Simulation summary

Zn8MgCa7O16 [Pmn21], NM calculation by r²SCANh → volume 12 Å³ per atom
MoLi9N5 [I-4] by r2SCAN meta-GGA → volume 10 Å³ per atom
Ti3SiB4 [P63/mmc] by r2SCAN meta-GGA → volume 10 Å³ per atom
CuNi3Dy3 [Cmcm] by r2SCAN meta-GGA → volume 18 Å³ per atom
copper(II) sulfide [R-3m] by r2SCAN meta-GGA → volume 17 Å³ per atom [expt.: CuS (P63/mmc): volume 17.01 Å³/atom (diffraction)]
Cr3K2S6 [C2/m] by r2SCAN meta-GGA → volume 22 Å³ per atom
BeAlF5 [P4/n] by r2SCAN meta-GGA → volume 10 Å³ per atom
Sn9As6OSe2 [Cm] by r2SCAN meta-GGA → volume 25 Å³ per atom